Calculated properties

ZnMn2O4 (I41/a) by r2SCAN (remark: not the ground state) -> net moment 1.14 μB/atom
Zr₅C₂N₃ (R-3m), lattice parameters set to Ti₅C₂N₃ values by PBEsol -> mean distance to the nearest neighbour 2.117 Å, mean distance from the Zr site to its 6 nearest neighbours 2.121 Å
bismuth oxyselenide (I4/mmm) by PBE -> volume 19.1 Å³/atom; vs measured: volume 18.49 Å³/atom (diffraction)
hexagonal molybdenum phosphide, -2% (0001) biaxial strain by PBEsol -> density of states within about 0.2 eV of the Fermi level 0.358 states/eV per atom, mean Fermi velocity 6.677 10⁵ m/s, energy relative to the unstrained cell 14.44 meV/atom, mean in-plane stress, positive in tension -8.175 GPa